Crystal, Symmetry, System, Theory, Remark, Result, lab value
rutile titanium dioxide, -, "point defect Ni_Ti, 1/16 substitution", SG4, -, calculated largest Eg near the Fermi energy 0.852 eV; calculated ε(lowest unoccupied) − ε(highest occupied) 0.494 eV, "undoped TiO2 (rutile, P42/mnm): band gap = 3.0 eV (bulk)"
hexagonal LiO, P63/mmc, -, HSE06, -, calculated largest Eg near the Fermi energy 4.439 eV; calculated ε(lowest unoccupied) − ε(highest occupied) 4.439 eV, "optical gap = 3.0 eV (powder, 295 K, UV/Vis diffuse reflectance)"
In7GaTe2Se6, Pm, -, r2SCAN+rVV10, -, calculated largest Eg near the Fermi energy 0.572 eV; calculated ε(lowest unoccupied) − ε(highest occupied) 0.572 eV, -
Cs2HgF4, I4/mmm, "Rb substituting for Cs, 25% Rb", GLLB-SC, -, calculated largest Eg near the Fermi energy 4.388 eV; calculated ε(lowest unoccupied) − ε(highest occupied) 4.388 eV, -
triclinic Ti₂Pt₃S₅Se₅, P1, "point defect Sc_Ti (next to 3 S and 3 Se), 1/4 substitution", HSE06+D3(BJ), -, calculated largest Eg near the Fermi energy 0.626 eV; calculated ε(lowest unoccupied) − ε(highest occupied) 0.000 eV, -
rhombohedral Sc₂InGaN₄, R3m, "neutral point defect v_N (next to 6 Sc), supercell of 32 atoms", r2SCAN+D3(BJ)-ATM, -, calculated largest Eg near the Fermi energy 0.812 eV; calculated ε(lowest unoccupied) − ε(highest occupied) 0.000 eV, -
2H-BaNiO3, P63/mmc, "Re substituting for Ni, 1 in 6", PBEsol, doubtful, calculated largest Eg near the Fermi energy 0.358 eV, -
monoclinic Cu₂ZnSiS₂Se₂, C2, -, HSE06, -, calculated largest Eg near the Fermi energy 2.092 eV; calculated ε(lowest unoccupied) − ε(highest occupied) 2.092 eV, -
Cu2HgSiS4, Pmn21, "Pd substituting for Hg, 1 in 4", HSE06, -, calculated largest Eg near the Fermi energy 1.006 eV; calculated ε(lowest unoccupied) − ε(highest occupied) 0.506 eV, -
Hf4SSe6Te, Cm, -, r2SCAN+D3(BJ), -, calculated largest Eg near the Fermi energy 0.446 eV; calculated ε(lowest unoccupied) − ε(highest occupied) 0.446 eV, -
orthorhombic Ca₂ZrO₄, Pbam, "point defect P_O (5-fold site), 1/16 substitution", DD-PBE0, doubtful, calculated largest Eg near the Fermi energy 2.321 eV, -
tetragonal LaCu₂BiO₂Se₂, P4mm, -, M11, -, calculated largest Eg near the Fermi energy 5.618 eV; calculated ε(lowest unoccupied) − ε(highest occupied) 5.618 eV, -